## amorphous Si3N4 with 4.3 NH2 and 4.3 NH per nm², reaction [C4H7O2]* + Hf(NMe2)4 → NMe2* + [C4H7O2]Hf(NMe2)3 (Hf(NMe2)4 = tetrakis(dimethylamido)hafnium) at a full inhibitor layer of butanoic acid (bound by nPrCOOH + NH2* → C4H7O2* + NH3; 4.3 per nm²), less one molecule per cell,, 1.16 nm² cell, gas at 10 Pa
transition-state theory on rev-vdW-DF2//r2SCAN+rVV10 results
remark: not checked against measurements; a higher saddle may lie on the way; its edge-sharing tetrahedra may be unusually reactive; one patch of a glass that a learned potential made; the slab has a lower form; with estimated vibrations
log10 of the rate constant of the reaction from the adsorbed state in s⁻¹ (250 °C): -20.9

## Si42C10O64 model of amorphous silicon oxycarbide containing 9 at.% carbon and no hydrogen, reaction Si-C + NH3 → Si-NH2 + H-C of one molecule with one Si-C bond, lowest located in a site search for this bond type
rev-vdW-DF2 on r2SCAN+rVV10 geometries results
remark: the same calculation in r2SCAN+rVV10 missed its lab check on reaction energies; the glass is a bond-switching model
reaction energy (from the free gas and the empty glass, negative if favourable): -1.63 eV

## the gas-phase ion-pair formation e⁻ + MoCp2(OH) → MoCp(OH)⁺ + Cp⁻ + e⁻
r2SCAN-D4//ωB97X-D3(BJ) results
remark: not checked against measurements
thermochemical threshold energy at 0 K: 7.46 eV

## amorphous SiO2 with 4.1 F per nm², reaction Ru(tmm)(CO)3 → Ru(tmm)(CO)2* + CO (Ru(tmm)(CO)3 = tricarbonyl(trimethylenemethane)ruthenium), 1.45 nm² cell
r2SCAN+rVV10 results
remark: one patch of a glass that a learned potential made; the slab has a lower form
Ru-O distance at the transition state (a bond that the reaction forms): 2.72 Å
Ru-C distance at the transition state (a bond that the reaction breaks): 2.81 Å
lower bound on the transition state's imaginary frequency: 102 cm-1
zero-point correction to the transition-state energy (relative to the separated reactants): -0.04 eV

## aqueous transformation of the reactants NH2OH and Zn(OH)(OZn(OH)(H2O)2)(H2O)2 into the products Zn(OH)(ONH2)(H2O)2 and Zn(OH)2(H2O)2, solutes in molecular (undissociated) form, 1 M in pure water, implicit solvation only
PBE0-D3(BJ)/SMD//B3LYP-D4 results
remark: checked against only a few measurements
Gibbs energy of reaction at 25 °C: 51.4 kJ/mol

## Si_2O≡Si dangling bond near the Si(001)/SiO2 interface, Si side of interface 1, d = 1.3 Å
HSE06 results
remark: one site in one model
net spin moment (charge state +1): 0.00 μB
length of the Si atom's shortest bond, to O (charge state +1): 1.597 Å
intrinsic atomic orbital (IAO) charge of the Si atom (charge state +1): 0.84 e

## amorphous In-Ga-Zn oxide (In:Ga:Zn = 4:1:1), O atom (bonded to 3 In and 1 Zn; 3.44 Å from the defect) at an O vacancy (charge 0; the missing O was bonded to 3 In; nearest metals In at 1.5 Å, In at 1.9 Å, In at 2.9 Å, In at 3.5 Å and In at 3.7 Å)
r2SCAN results
remark: such values missed their lab check; a learned potential made the glass; the structure isn't a minimum in HSE06
quadrupole coupling C_Q of ¹⁷O: 1.74 MHz
field-gradient asymmetry η: 0.33

## Mo(110) with adsorbed Mo(PF2)
rev-vdW-DF2 results
remark: some starts fell apart, so it may be short-lived
shortest bond from adsorbate Mo to surface Mo: 2.44 Å
shortest bond from adsorbate P to surface Mo: 2.42 Å
Mo-P bond length within the adsorbate: 2.47 Å
longest F-P bond length within the adsorbate: 1.66 Å

## formation of Mo(NH2)Br2* and H* from Mo(NH3)Br2* on the Mo/N-terminated β-Mo2N(001) slab
RPBE//rev-vdW-DF2 results
remark: this method puts whole depositions too far uphill
reaction energy (each species adsorbed separately): 0.16 eV

## orthorhombic silicon carbodiimide nitride in Aea2, no. 41, interstitial chlorine atom
HSE06 results
remark: a lower state may be missing; this method missed its lab check on levels
zero phonon line (electron capture at charge 0): 4.03 eV
relaxation energy (electron capture at charge 0): 1.37 eV
mean phonon energy (electron capture at charge 0): 73 meV
classical barrier to nonradiative capture (electron capture at charge 0): 1.28 eV
emission peak if radiative (electron capture at charge 0): 2.66 eV
emission width at 300 K (electron capture at charge 0): 0.79 eV

## wurtzite GaN with 41.7% Sc on the cation sublattice, (0001) film, +3% epitaxial strain, one Ga28Sc20N48 SQS supercell
r2SCAN+rVV10 results
effective coordination number of Ga: 4.0
mean bond length of Ga: 1.983 Å
effective coordination number of Sc: 4.0
mean bond length of Sc: 2.107 Å
effective coordination number of N: 3.9
mean bond length of N: 2.026 Å

## decomposition of chemisorbed or physisorbed Ir(CH2CHCH2)3 to surface-bound Ir(CH2CHCH2)2(CH2CHCH) and H on Al/Ir-terminated IrAl(110)
harmonic transition-state theory on RPBE//rev-vdW-DF2 results
remark: the barrier may be too low, as DFT didn't follow the whole path
log10 of the backward rate constant in s⁻¹ (300 °C, per site at unit coverages): -2.9
log10 of the reaction probability per collision from the gas (300 °C): -11.8

## amorphous RuO2 film on Ru(0001) bearing 3.8 OH/nm² (model of the native oxide on Ru), reaction [C2H3O2]* + Ru(tmm)(CO)3 → [C2H3O2]Ru(tmm)(CO)2* + CO (Ru(tmm)(CO)3 = tricarbonyl(trimethylenemethane)ruthenium) at a full inhibitor layer of acetic acid (bound by AcOH + OH* → C2H3O2* + H2O; 3.8 per nm²), surface cell area 1.57 nm², p = 10 Pa
transition-state theory on rev-vdW-DF2//r2SCAN+rVV10 results
remark: not checked against measurements; an unconfirmed saddle; its electronic state is in doubt; one patch of a glass that a learned potential made; with estimated vibrations
log10 of the rate constant of the reaction from the adsorbed state in s⁻¹ (250 °C): -6.2

## anion dissociation ((CF3CO)2O⁻ → CF3C(O)OC(O)CF2⁻ + F, gas phase), parent molecule: trifluoroacetic anhydride
ωB97M-V//ωB97X-D3(BJ) results
remark: not checked against measurements
dissociation energy at 0 K: 3.49 eV

## rupture of the Si–N bond of Si(NH2)3-NH2 (a molecular model of silicon nitride) by the HF2⁻ anion together with the NH4⁺ cation in water, 1 M pre-complexed etchant, +3 explicit H2O, associative route
ωB97M-V/SMD//B3LYP-D4 results
remark: this method missed its lab check; ωB97M-V's Si-N barriers are far below those from measured etch rates
Gibbs energy barrier at 25 °C (largest rise from the reactants or any minimum reached first): 26.2 kJ/mol
log10 of the Eyring rate per bond in s⁻¹ (25 °C, 1 mol/L of preassociated etchant): 8.2

## Ti5Si3 in P63/mcm, Au on Si's site
r2SCAN results
magnetic moment of Au: 0.0 μB
relaxation volume: 5.9 Å³
shortest Au-Ti distance: 2.64 Å
shortest Au-Si distance: 2.99 Å

## polar orthorhombic (Pca21) ZrO2 with La on 12.5% of the cation sites and compensating vacancies on 3.12% of the O sites, with the dopants clustered on neighbouring sites, stress-free, Zr28La4O62 cell
HSE06 on r2SCAN+rVV10 geometries results
remark: not checked against measurements; the polar phase is strongly distorted
calculated band gap (counting any defect levels): 5.09 eV

## trigonal ditantalum nitride in P-31m, no. 162, vacancy-assisted molybdenum migration, at a Ta lattice site with a paired Ta vacancy, rich limits bounded by the pure elements or by spontaneously forming vacancies, no competing compounds included
RPBE on r2SCAN geometries results
remark: the same calculation in r2SCAN missed its lab check; diffusion in real samples may be far faster
activation energy of diffusion with equilibrium vacancies (Ta-rich): 5.45 eV
activation energy of diffusion with equilibrium vacancies (N-rich): 4.28 eV

## reaction Ni(Cp)* → Ni* + (Cp)* on Si-terminated NiSi2(111)
harmonic transition-state theory on r2SCAN+rVV10//rev-vdW-DF2 results
remark: the same calculation in rev-vdW-DF2 missed its lab check on barriers
log10 of the forward rate constant in s⁻¹ (200 °C): 6.7
log10 of the forward rate constant in s⁻¹ (300 °C): 7.8
log10 of the forward rate constant in s⁻¹ (400 °C): 8.6
log10 of the backward rate constant in s⁻¹ (300 °C, per site at unit coverages): 9.9

## the Cu vacancy on fcc Cu(110), ideal cut
RPBE results
remark: the same calculation in r2SCAN missed its lab check on pure metals' adatoms
migration barrier (along [-110]): 0.53 eV
activation energy of diffusion, formation plus migration (along [-110]): 0.80 eV
migration barrier (across [-110]): 0.78 eV
activation energy of diffusion, formation plus migration (across [-110]): 1.05 eV

## hydrolytic Si–N scission by the acid H3O⁺(aq) in a Si(OH)3-NHSi(OH)3 cluster representing silicon nitride, 3 additional explicit water molecules, 1 M etchant, associative mechanism
ωB97M-V/SMD//B3LYP-D4 results
remark: this method missed its lab check; ωB97M-V's Si-N barriers are far below those from measured etch rates
gas-phase electronic part of the Gibbs energy barrier at 25 °C: -103.3 kJ/mol
continuum solvation part of the Gibbs energy barrier at 25 °C: 63.8 kJ/mol
zero-point part of the Gibbs energy barrier at 25 °C: 18.6 kJ/mol
thermal enthalpy part of the Gibbs energy barrier at 25 °C: -4.5 kJ/mol
entropic (-TΔS) part of the Gibbs energy barrier at 25 °C: 63.8 kJ/mol

## amorphous gallium zinc oxide with an atomic Ga:Zn ratio of 1:2, O atom (bonded to 1 Ga and 3 Zn; 2.89 Å from the defect) at an O vacancy holding one H (charge +1; as H on metal; the missing O was bonded to 4 Zn; nearest metals Zn at 1.8 Å, Zn at 2.0 Å, Zn at 2.5 Å, Zn at 3.0 Å and Ga at 3.0 Å)
r2SCAN results
remark: not checked against measurements; a learned potential made the glass; without the cell's charged background, about 0.2 eV higher per unit of positive charge; with the core hole its sign may differ
initial-state O 1s binding-energy shift (relative to its element's mean in the defect-free film): 0.57 eV
initial-state O 1s binding-energy shift (relative to the same atom without the defect): 0.27 eV

## the reaction Al(N(CH3)2)F* → AlF* + N(CH3)2* on Al-terminated Al3Ti(110)
RPBE//rev-vdW-DF2 results
remark: this method puts whole depositions too far uphill
reaction energy (each species adsorbed separately): 0.40 eV

## gaseous Rh(EtCp)(cod), name: (1,5-cyclooctadiene)(ethylcyclopentadienyl)rhodium
binary-encounter-Bethe (BEB) theory on Hartree-Fock orbitals with an ωB97M-V threshold results
remark: not checked against measurements; Hartree-Fock's electronic state may differ from DFT's
electron-impact ionization rate coefficient (Maxwellian electrons, kT = 2 eV): 1.7e-15 m³/s
electron-impact ionization rate coefficient (Maxwellian electrons, kT = 3 eV): 1e-14 m³/s
electron-impact ionization rate coefficient (Maxwellian electrons, kT = 5 eV): 5.8e-14 m³/s
electron-impact ionization rate coefficient (Maxwellian electrons, kT = 10 eV): 2.8e-13 m³/s

## one Li adatom on free-standing monolayer 1H-MoS2 with a 21.8° pentagon-heptagon tilt boundary containing S-S bonds
rev-vdW-DF2 on r2SCAN+rVV10 geometries results
remark: the same calculation in r2SCAN+rVV10 missed its lab check
binding energy (at its deepest site, against the free atom, positive if bound): 2.78 eV
energy relative to the free atom (at the transition state for passing through): -1.88 eV
energy relative to an adatom on the pristine sheet (at its deepest site): -1.06 eV
energy relative to an adatom on the pristine sheet (at the transition state for passing through): -0.15 eV

## an adlayer of atomic H on N-terminated ε-TaN(10-11), 1.12 nm² cell
r2SCAN+rVV10//rev-vdW-DF2 results
remark: not checked against measurements
mean formation energy per adsorbate (0.9 per nm², against H2(g)): -1.04 eV
mean formation energy per adsorbate (3.6 per nm², against H2(g)): -1.05 eV
mean formation energy per adsorbate (7.1 per nm², against H2(g)): -0.94 eV
mean formation energy per adsorbate (14.3 per nm², against H2(g)): -0.71 eV
mean formation energy per adsorbate (17.9 per nm², against H2(g)): -0.66 eV
mean formation energy per adsorbate (21.4 per nm², against H2(g)): -0.49 eV

## β-LiSn in I41/amd
r2SCAN results
lattice constant a: 4.433 Å
lattice constant c: 25.765 Å
observed: a = 4.387, c = 25.511 Å (experimental cell quoted from ICSD 107516)

## gallium nitride, antimony-for-gallium substitution, global-minimum configuration found for each charge state
DD-r2SCAN results
remark: not checked against measurements
relaxation volume (charge 0): 11.3 Å³
slope of the formation energy with tensile biaxial strain in the (001) plane (charge 0): -131 meV/%
slope of the formation energy with tensile strain under uniaxial stress along [100] (charge 0): -44 meV/%

## H-passivated Si(001)-(2×1), reaction SiCl2(g) + H* → SiHCl2* (insertion in a surface bond) at a surface Si atom, periodic surface cell, 2.36 nm²
ωB97M-V//r2SCAN+rVV10 results
remark: not checked against measurements
activation barrier (from the adsorbed state): 0.81 eV
transition-state energy (relative to the separated reactants): 0.26 eV
reverse barrier: 2.09 eV
overall barrier (largest rise from any state to a later one): 0.81 eV

## a free-standing (-111) film of 5 cation layers cut from monoclinic (P21/c) ZrO2, with 1 H2O taken up on each face per 44 Å² cell
r2SCAN on r2SCAN+rVV10 geometries results
remark: not checked against measurements; sensitive to the arrangement of H
magnitude of the difference between its faces' vacuum levels: 0.00 eV

## short-circuited ZrN(111)/Pca2_1-HfO2(001)/ZrN(111) heterostructure with each electrode terminated by its Zr plane, t_FE = 8 cation layers, B1-ZrN strained to the FE lattice, abrupt monodomain model, P vs. cubic fluorite
PBEsol with a finer k-mesh on r2SCAN+rVV10 geometries results
remark: the same calculation in HSE06 missed its lab check; the electrode is strained by up to 6.9%
electron barrier (interface that the polarization points away from): 1.00 eV
electron barrier (interface that the polarization points toward): 0.58 eV
hole barrier (interface that the polarization points away from): 3.34 eV
hole barrier (interface that the polarization points toward): 3.77 eV

## monoclinic hafnium oxide in P2_1/c, no. 14, nitrogen–silicon defect pair (N_O–Si_Hf), charge +3, on the O site with 3 Hf at 2.04 to 2.14 Å, atom: N with 2 O at 1.42 to 1.46 Å, 1 Si at 1.82 Å and 1 Hf at 2.55 Å, part of the defect
r2SCAN ΔSCF results
remark: such values missed their lab check
core-level N 1s binding-energy shift (relative to N on O's site at charge -1): 6.92 eV
initial-state part of the N 1s shift (relative to N on O's site at charge -1): 6.26 eV
final-state (screening) part of the N 1s shift (relative to N on O's site at charge -1): 0.66 eV